{"formula": "Bi2Sb2SeTe5", "sg": "C2/m", "case": "2D form, 1-layer slab", "xc": "SevenNet-0+D3(BJ) (machine-learned potential)", "formation energy [eV per atom]": -0.15}
{"formula": "sillimanite (Al2SiO5)", "xc": "r²SCAN", "formation energy [eV per atom]": -3.26, "observed": "formation enthalpy -2573.6 kJ/mol (sillimanite, 298.15 K)"}
{"formula": "AuYGe", "sg": "P63mc", "xc": "r²SCAN", "remark": "doubtful: it includes the strain energy of another functional's geometry", "formation energy [eV per atom]": -0.93}
{"formula": "AuAgK4SbAs", "sg": "Cm", "xc": "PET-MAD-S 1.6 (machine-learned potential)", "formation energy [eV per atom]": -0.57}
{"formula": "AlAuTe2", "sg": "R3m", "xc": "GGA-PBEsol", "formation energy [eV per atom]": -0.17}
{"formula": "InSc2YN4", "sg": "R-3m", "xc": "PET-OMat-S (machine-learned potential)", "formation energy [eV per atom]": -1.33}
{"formula": "TlCuSe2", "sg": "I-42d", "xc": "PBE+D3(BJ)", "remark": "doubtful: it includes the strain energy of another functional's geometry", "formation energy [eV per atom]": -0.17, "observed": "formation enthalpy -97.91 kJ/mol (298 K, EMF with Cu4RbCl3I2 solid electrolyte)"}
{"formula": "Sc2Ge2S5", "sg": "P-3m1", "case": "sheet, 1 layer", "xc": "PET-OMAD-S (machine-learned potential)", "remark": "doubtful: it includes the strain energy of another functional's geometry", "formation energy [eV per atom]": -1.16}